Computed values

Calculations on BaSrZr2O6 in P4/mmm (on the lattice of BaSrTi2O6) with PBE yield a mean nearest-neighbour distance of 2.149 Å and a mean Zr-site bond distance (CN = 6) of 1.994 Å. With PBE, we obtain for orthorhombic NbVS5 in Pmn21 a heat of formation of -0.61 eV per atom. Calculations on rhombohedral CdZnNI in R3m with PBE yield an average volume per atom of 19.9 Å3/atom. Calculations on YPt2InBi in P4/nmm with PBE yield a mean density of states in a window of roughly ±0.2 eV centred on EF of 0.567 states/eV per atom. As measured, unstrained InN (wurtzite, P63mc) has a band gap of 0.7 eV (298 K, approximate). Calculations on w-indium mononitride (+0.5% (0001) biaxial strain) with PBE0 yield a calculated bandgap of 1.41 eV. With LDA, we obtain for monoclinic PtPdTe4 in P21/c (remark: doubtful: it includes the strain energy of another functional's geometry) a heat of formation of -0.26 eV per atom. With AM05, we obtain for tetragonal BaYAs in I4/mmm (+1% (110) biaxial strain) a calculated bandgap of 0.00 eV. In the lab, unstrained LaAlO3 (amorphous) shows a band gap of 5.6 eV. With r2SCAN+D4, we obtain for cubic lanthanum aluminum oxide in Pm-3m (+3% uniaxial strain parallel to [110]) a calculated bandgap of 3.69 eV. With PBEsol, we obtain for tetragonal NaAgSe in P4/nmm a calculated bandgap of 0.16 eV. In experiments on CaZrO3 (Pm-3m), a = 4.02 Å (diffraction). In experiments on CaZrO3 (perovskite type, Pnma), the density is 4.621 g/cm³ (X-ray cell volume). Calculations on cubic CaZrO3 in Pm-3m with PBEsol yield a ρ_calc of 4.318 g/cc, a mean nearest-neighbour distance of 2.220 Å, an a-axis length of 4.101 Å and a mean Ca-site bond distance (CN = 12) of 2.900 Å. With MACE-MPA-0 (machine-learned potential), we obtain for HfTiC in R3m (-1% biaxial strain in the (0001) plane) an average volume per atom of 14.5 Å3/atom. Calculations on a sheet of CdSn5O6 with PBEsol (remark: doubtful) yield an ionization potential (IP) of 5.23 eV. Calculations on monoclinic ordered TiSi0.75Ge0.25 in P2/m (+1.5% uniaxial strain parallel to [100]) with PBE yield an average volume per atom of 15.2 Å3/atom. With SevenNet-0 (machine-learned potential), we obtain for IrIn2 in Fddd (-0.8% biaxial strain in the (010) plane) an average volume per atom of 20.5 Å3/atom. With PBEsol, we obtain for tetragonal GeSc2Te4 in I-4m2 (ε_biax = +2.4% in the (001) plane, all other strains zero) a mean nearest-neighbour distance of 2.876 Å, a shortest Sc–neighbor distance in the first coordination shell of 2.845 Å and a maximum first-shell Sc–neighbour separation r_max of 2.986 Å. When unstrained LiMgP (cubic MgAgAs type (C1b, half-Heusler), F-43m) is measured, the band gap is 2.3 eV (powder, 300 K, UV-Vis diffuse reflectance). With GW (G0W0 from PBE), we obtain for half-Heusler LiMgP (+1% strain along [110], no Poisson relaxation) a calculated bandgap of 2.31 eV. With PBE, we obtain for CoCuAl2 in P4/mmm a mean density of states in a window of roughly ±0.2 eV centred on EF of 0.504 states/eV per atom and an average Fermi velocity of 4.240 10⁵ m/s. Calculations on monoclinic CoAl4 in C2/m (under an applied pressure of 10 GPa) with LDA yield an a-axis length of 8.909 Å, a lattice constant b of 2.674 Å, a c-axis length of 6.366 Å, a ρ_calc of 4.312 g/cc and a mean nearest-neighbour distance of 2.451 Å. Calculations on a 2D form of ordered BiOCl0.5Br0.5 with PBEsol+D3 yield an ionization potential (IP) of 7.17 eV. Calculations on ScCu2 in I4/mmm (+1.6% biaxial strain in the (001) plane) with PET-MAD-S 1.6 (machine-learned potential) yield an average volume per atom of 15.2 Å3/atom. With rigid-ion Morse (force field), we obtain for tetragonal ordered Ba0.5Ca0.5TiO3 in P4mm (remark: doubtful) an average volume per atom of 12.1 Å3/atom. Calculations on cubic PbSiO4 in F-43m with PBE yield an average volume per atom of 24.8 Å3/atom. With SevenNet-0 (machine-learned potential), we obtain for hexagonal WMnFe4 in P63mc (remark: without LO-TO splitting) a highest optical phonon frequency at Γ of 398 1/cm. With r2SCAN, we obtain for tetragonal NbWO5 in I4mm a heat of formation of -2.36 eV per atom. With PBEsol, we obtain for MgZnO2 in R3m an a-axis length of 3.231 Å, a c-axis length of 31.52 Å, a ρ_calc of 4.253 g/cc and a mean nearest-neighbour distance of 1.972 Å. With PBE+D3(BJ), we obtain for rhombohedral indium gallium zinc oxide (InGaZnO4) in R3m (-3% strain along [11-20], no Poisson relaxation) a directional harmonic mean hole mass ⟨1/mh*⟩⁻¹ of 1.099 m₀. With SevenNet-0 (machine-learned potential), we obtain for monoclinic ordered Hf0.25Zr0.5Ti0.25Si2 in Cm (remark: without LO-TO splitting) a highest optical phonon frequency at Γ of 396 1/cm. Calculations on PdAu7 in Cmmm (-1% uniaxial strain along [100]) with PBEsol yield an average volume per atom of 16.9 Å3/atom. Calculations on tetragonal TiMn2Ir5B2 in P4/mbm with PBE yield a maximum local spin moment of 3.920 μB. In experiments on unstrained MgO (Fm-3m), the electronic permittivity is 2.95 (square of refractive index) and the refractive index is 1.7 (infrared material). Calculations on cubic magnesium monoxide (MgO) in Fm-3m (-1.6% uniaxial strain parallel to [111]) with LDA yield a lowest q = 0 optical phonon frequency ν_opt (minus sign if imaginary) of 423.0 1/cm, an average high-frequency dielectric constant of 3.087, a long-wavelength index of refraction (isotropic average) of 1.757 and a linear birefringence (e-ray index minus o-ray index) of -0.009. Calculations on cubic InTiO3 in Pm-3m with MACE-MPA-0 (machine-learned potential) yield an average volume per atom of 12.2 Å3/atom. With PBE, we obtain for cubic TiLi2Al in Fm-3m a heat of formation of 0.06 eV per atom.